Calculated properties

| Compound | Symmetry | System | observed | Method | Remark | Result |
|---|---|---|---|---|---|---|
| Pb2ZrTiO6 | P4mm | +0.75% uniaxial strain along [100] | - | DFT (PBEsol) | doubtful | effective mass of electrons 0.84 m_0 |
| Ba₃SnTi₂O₉ | P4/mmm | P = 15 GPa | - | WC | - | directionally averaged hole effective mass (harmonic mean) 1.099 m_0 |
| SnS₂ (stannic sulfide) | - | 2D sheet, biaxial in-plane strain ε = +3% | - | DFT-LDA | without LO-TO splitting | maximum zone-center phonon frequency (no LO-TO splitting) 339 cm^-1 |
| MgNiFe₄O₈ | F-43m | - | - | PET-OMat-S (machine-learned potential) | - | isotropic shear modulus μ (Hill approximation) 72.27 GPa; E_VRH 142.7 GPa; C11 109.8 GPa; C12 14.64 GPa; C44 95.61 GPa; Poisson's ratio νH in the Hill approximation -0.013 |
| fluorite-type lead difluoride | - | biaxially strained by +1.2% in the (001) plane | unstrained PbF2 (Fm-3m): band gap = 5.84 eV (298 K, reflectance) | GW (G0W0@PBE) | - | calculated lowest direct bandgap 6.478 eV |
| SnSi3 | R3m | - | - | DFT (PBEsol) | - | wavenumber of the lowest-lying optical phonon at the Brillouin zone centre (negative if imaginary) 71.97 cm^-1 |
| ordered Cd₀.₅Zn₀.₅Te | Pmm2 | biaxially strained by +1% in the (001) plane | - | DFT (PBE) | - | cell parameter a 4.557 angstrom; lattice parameter b 4.557 angstrom; c 19.09 angstrom; density ρ 5.442 g cm⁻³; ⟨dNN⟩ 2.755 angstrom; d_min(Te–first shell) 2.707 angstrom |
| AgZr2 | Cmmm | - | - | DFT (PBEsol) | - | density of states N(E) averaged over approximately EF ± 0.4 eV 1.378 states/eV per atom |
| gamma-pentaniobium trisilicide | - | - | a = 7.52, c = 5.238 Å (D8_8), density = 7.05 g/cm³ (hexagonal, stabilized by carbon, nitrogen and boron) | DFT (PBEsol) | - | cell parameter a 7.507 angstrom; c 5.220 angstrom; density ρ 7.154 g cm⁻³; ⟨dNN⟩ 2.593 angstrom |
| ordered In₀.₂₅Ga₀.₇₅Se₀.₆₂₅S₀.₃₇₅ | P3m1 | - | - | PET-OMat-S+D3(BJ) (machine-learned potential) | - | atomic volume 24.5 A^3/atom |
| ordered Ga₀.₄Al₀.₆P₀.₂Sb₀.₈ | R3m | - | - | DFT-LDA | - | atomic volume 26.7 A^3/atom |
| InGa₄AlN₆ | P3m1 | -2% axial strain in the [0001] direction | - | DFT (PBEsol) | - | effective mass of electrons 0.17 m_0 |
| SnO2 | P6222 | - | SnO2 (tetragonal): band gap = 3.6 eV (bulk value) | RPBE | - | calculated Eg 2.15 eV |
| Ge₃C₅ | Cm | P = 6 GPa | - | rev-vdW-DF2 | - | cell parameter a 11.45 angstrom; lattice parameter b 3.080 angstrom; c 5.322 angstrom; density ρ 4.944 g cm⁻³; ⟨dNN⟩ 1.610 angstrom; d_min(C–first shell) 1.353 angstrom |
| PdNiGe₂ | Pmn2₁ | - | - | DFT (PBE) | - | density of states N(E) averaged over approximately EF ± 0.2 eV 0.308 states/eV per atom |
| Au₃Bi₃In₂Sn | P3m1 | - | - | vdW-DF-cx | - | atomic volume 26.8 A^3/atom |
| Mg₃PSb | P3m1 | P = 6 GPa | - | PBE0@PBE | - | calculated Eg 1.76 eV |
| MoWO₅ | I4mm | - | - | SevenNet-l3i5 (machine-learned potential) | - | atomic volume 19.1 A^3/atom |
| rock-salt lanthanum monophosphide | Fm-3m | biaxially strained by +1.5% in the (001) plane | - | DFT (PBEsol) | without LO-TO splitting | maximum zone-center phonon frequency (no LO-TO splitting) 186 cm^-1 |
| ordered Sr₀.₅Ca₀.₅Mo₀.₅W₀.₅O₄ | I-4 | - | - | r2SCAN meta-GGA | - | calculated lowest direct bandgap 4.064 eV |
| Al2Ga2SiO8 | C2/m | +0.8% uniaxial strain along [100] | - | PET-OMat-S (machine-learned potential) | - | total energy per atom referenced to zero strain 0.318 meV per atom; uniaxial stress σ (positive in tension) 1.234 GPa |
| ordered W₀.₅Mo₀.₅N | Imm2 | biaxially strained by +2.4% in the (001) plane | - | DFT (PBE) | - | cell parameter a 2.940 angstrom; lattice parameter b 5.888 angstrom; c 4.897 angstrom; density ρ 12.06 g cm⁻³; ⟨dNN⟩ 2.184 angstrom; d_min(W–first shell) 2.207 angstrom |
| AuCuPb4Sn4 | C2 | -1% biaxial strain in the (001) plane | - | PET-OMat-S (machine-learned potential) | - | atomic volume 27.3 A^3/atom |
| SnSb₂S₂Te₂ | - | 2D sheet | - | PET-OMAD-S (machine-learned potential) | - | wavenumber of the lowest-lying optical phonon at the Brillouin zone centre (negative if imaginary) 24.60 cm^-1 |
| Pb₂AlNbO₆ | P4/mmm | - | - | LAK | - | effective mass of electrons 0.46 m_0 |
| FeCl₃ (iron trichloride) | P6₃/mcm | - | - | rev-vdW-DF2 | - | total magnetic moment per atom 0.25 μB/atom |
| InGaSe2 | - | sheet | - | HSE06@PBE | - | calculated Eg 2.43 eV |
| CaB6 | Pm-3m | - | highest zone-centre phonon = 1279 cm⁻¹ (powder, Raman at ambient pressure) | PET-MAD-S 1.6 (machine-learned potential) | without LO-TO splitting | maximum zone-center phonon frequency (no LO-TO splitting) 1168 cm^-1 |
| MnS₂ (manganese disulphide) | Pa-3 | - | - | DFT (PBEsol) | doubtful: the average over energy may be far from the value at the Fermi level itself, and can even change the other way | density of states N(E) averaged over approximately EF ± 0.4 eV 0.636 states/eV per atom |
| VW | Cmmm | biaxially strained by -1% in the (001) plane | - | DFT (PBEsol) | - | maximum distance from W to its first-shell neighbors 2.658 angstrom; strain perpendicular to the (001) plane 1.080 % |
| HfSiO₄ (hafnium(IV) silicate) | P2 | - | HfSiO4 (amorphous): band gap = 6.0 eV | DFT (PBE) | - | calculated Eg 4.83 eV |
| Ba₃ZrPbSnO₉ | Amm2 | - | - | DFT (PBE) | - | ΔHf -2.38 eV per atom |